crystal & symmetry & system & method & remark & result & expt. \\
\hline
PbZnNi$_{2}$ & Fm-3m, no. 225 & cell parameters taken from Ni$_{2}$ZnGe & GGA-PBEsol & - & mean NN distance 2.480 Å; average distance from the Pb site to its 8 nearest neighbors 2.480 Å & - \\
HgCdSeTe & Pmm2, no. 25 & (001) plane strained biaxially by -2% & GGA-PBE & - & largest Te–ligand distance in the first coordination shell 2.836 Å; ε$_{⊥}$ (normal to the (001) plane) 2.691 % & - \\
Mo$_{3}$WTe$_{8}$ & Imm2, no. 44 & (010) plane strained biaxially by -0.8% & rVV10 & - & largest W–ligand distance in the first coordination shell 2.763 Å; ε$_{⊥}$ (normal to the (010) plane) 0.473 % & - \\
Cd$_{3}$CoO$_{4}$ & Pm, no. 6 & - & GGA-PBEsol & doubtful & N(E) within ~0.4 eV of E$_{F}$ 0.329 states/eV per atom & - \\
VCoSi & Pnma & -1% biaxial strain in the (001) plane & PET-OMAD-S (machine-learned potential) & - & atomic volume 11.5 Å3/atom & unstrained VCoSi (Pnma): volume 12.23 Å³/atom (293 K, diffraction) \\
Mg3SSeTe & P3m1, no. 156 & uniaxial strain ε = +1% along [11-20] & r2SCAN+rVV10 & - & hole conductivity effective mass (directional harmonic mean) 0.509 m_0 & - \\
In$_{2}$Ag$_{3}$Au & P-6m2, no. 187 & pressurized to 8 GPa & GGA-PBEsol & - & atomic volume 17.3 Å3/atom & - \\
GaIn$_{3}$P$_{2}$As$_{2}$ & Pm, no. 6 & - & PET-OMat-S (machine-learned potential) & - & atomic volume 26.6 Å3/atom & - \\